Simulation summary

formula, space group, case, method, remark, result, lab value
Ge2BiSbTe5(010) surface, Cm, film thickness 12.3 Å, RPBE, -, EA 3.87 eV, -
Ti4Nb3Al9, P4/mmm, "vanadium substituting for Ti (site 3 of 3), 1-in-8 replacement", GGA-PBEsol, -, substitution energy 0.71 eV, -
Ti2BSn, P63/mmc, "neutral B vacancy defect, 32-atom supercell", GGA-PBE, -, D(E) averaged from about 0.4 eV below to about 0.4 eV above EF 0.489 states/eV per atom, -
CdSnP2, R3m, "(11-20) surface, 8.3 Å film", GGA-PBEsol, -, E_surf 0.54 J m⁻², -
titania(010) surface, Pnma, film thickness 3.8 Å, HSE, -, calculated bandgap energy 5.22 eV, bulk TiO2 (phase not stated): band gap 3.03 eV (300 K)
La2Ni4Si3Ge, Amm2, -, PET-OMat-S (machine-learned potential), -, isotropic aggregate VS 2.800 km/s; elastic Debye temperature θD 364.7 K, -
HfNb2(11-20) surface, P-3m1, film thickness 4.7 Å, PET-OMAD-S (machine-learned potential), -, E_surf 1.87 J m⁻², -
MgZnO2, P3m1, "neutral O vacancy defect (site 8 of 8), 48-atom simulation cell, with respect to the elemental phases", GGA-PBE, -, defect formation energy 3.72 eV, -
4H-tin(IV) sulfide, -, "P substituting for S (site 1 of 2), 1-in-16 replacement", PBE+D3(BJ), -, calculated maximum bandgap in the neighbourhood of the Fermi energy 0.372 eV; calculated HOMO-LUMO gap 0.000 eV, "undoped SnS2 (4-layer polytype, P63mc): band gap 2.22 eV (optical absorption)"
WC-type tantalum monocarbide, -, -, GGA-PBE, -, D(E) averaged from about 0.2 eV below to about 0.2 eV above EF 0.807 states/eV per atom; average band velocity magnitude at EF 3.743 10⁵ m/s, -
GaAlN2, Cm, -, GGA-PBE, -, average volume per atom 11.2 Å³/atom, -
6R-CaSi2, R-3m, "Al substituting for Si (site 1 of 2), 1 in 16", r²SCAN, -, lattice parameter a 3.895 Å; c-axis length 30.41 Å; mean distance between the dopant and its 3 nearest neighbours 2.416 Å; relative variation of the volume per atom 1.556 %, -
Bi5SbSe6, P3m1, "Pb substituting for Bi (site 3 of 5), 1 in 15", vdW-DF-cx, doubtful, net magnetic moment of the simulation cell (spin only) 0.050 Bohr magnetons; largest on-site spin moment 0.006 Bohr magnetons, -
MgPt2Al, P21, -, PET-OMat-S (machine-learned potential), without LO-TO splitting, top zone-centre optical mode 341 cm⁻¹, -
Ca3Ag, Pm-3m, -, r²SCAN, doubtful: the cell and its end members may not have kept one structure, ΔE_mix vs. Fm-3m Ca and Fm-3m Ag 0.282 meV/atom, -
GeSi3, P1, "neutral Si vacancy defect (site 7 of 9), 24-site supercell, μ_Si at the Si-rich limit", GGA-PBEsol, -, defect formation energy 2.41 eV, -
Cs2PbSnBrCl5, P4/mmm, -, GGA-PBE, -, enthalpy of formation -1.52 eV/atom, -
PdTa2S3Se3, Cm, "neutral Ta vacancy defect (next to 3 S and 4 Se), 27-atom simulation cell, with respect to the elemental phases", r2SCAN+D3(BJ), -, defect formation energy 6.27 eV, -
HfGeSi4N8, Pm, -, r2SCAN+D3(BJ)-ATM, doubtful, hole conductivity effective mass (directional harmonic mean) 3.133 m_e, -
CuAl2-type Ta2Ni, I4/mcm, "(101) surface, 9.6 Å film", GGA-PBE, -, average nearest-neighbour interatomic distance 2.542 Å; slab thickness d between the centres of the outermost atoms 7.960 Å; minimum nearest-neighbour distance 2.433 Å, -
Sr2MgB2S6, C2/m, "P substituting for S (3-fold site), 1-in-18 replacement", GGA-PBEsol, -, lattice parameter a 10.96 Å; unit-cell edge length b 6.324 Å; c-axis length 7.398 Å; avg. dopant–NN distance 1.827 Å; relative variation of the volume per atom 0.955 %, -
Ti2SiGe, Pm, "As substituting for Si (site 1 of 4), 1-in-8 replacement", GGA-PBEsol, -, D(E) averaged from about 0.4 eV below to about 0.4 eV above EF 0.596 states/eV per atom, -
In5P2As3(11-20) surface, R3m, film thickness 6.4 Å, GGA-PBEsol, -, IP 5.03 eV, -
SnPb2CGe2(100) surface, I-4m2, film thickness 8.3 Å, r2SCAN+SOC, doubtful: it includes the strain energy of another functional's geometry, E_surf 0.66 J m⁻², -